1. Cu2ZnSiTe4 (space group I-4): r2SCAN+rVV10 density 5.80 g/cm³, energy above competing phases 6 meV/atom, cohesive energy 3.31 eV/atom; vs experimental value: Cu2ZnSiTe4 (stannite, I-42m): density 5.77 g/cm³ (300 K, X-ray)
2. alpha-cristobalite silica (space group P4_12_12): r2SCAN, of the electrons alone, at long wavelengths birefringence 0.006, refractive index 1.510; vs experimental value: size of the birefringence 0.003 (α-cristobalite, single crystal, average value for the natural mineral), refractive index 1.49 (cristobalite, at 589 nm, average index)
3. aluminum tantalate (AlTaO4) (space group P3_121): r2SCAN+rVV10 volume 16.6 Å³ per atom; vs experimental value: AlTaO4 (C2/m): volume 11.73 Å³/atom (diffraction)
4. NaBa3Cl7 (space group P63): r2SCAN+rVV10 hydrostatic piezoelectric coefficient 0.9 pC/N, least principal strain coefficient in a field along the polar axis -4.6 pC/N, largest piezoelectric shear coefficient 9.9 pC/N, largest coupling of a shear thickness vibration 1.1 %
5. CsSiBr3 (space group P2_1/m): r2SCAN+rVV10 density 3.68 g/cm³, energy above competing phases 137 meV/atom, cohesive energy 3.14 eV/atom
6. Pd6Y2B (space group P4/mmm), compare: structure: GGA-PBE volume in PBE 16.64 Å³ per atom, formation energy in PBE -0.790 eV per atom
7. beta-germanium nitride (space group P6_3/m): GGA-PBEsol formation energy -0.16 eV per atom; vs experimental value: Ge3N4 (phase not stated): formation enthalpy -65.3 kJ/mol, or -0.0967 eV/atom (298 K)
8. GaNb5Sb2 (space group I4/mcm): a learned potential, at 300 K with vibrations, on a structure that the potential relaxed and DFT didn't volume at 300 K with vibrations by a learned potential 18.14 Å³ per atom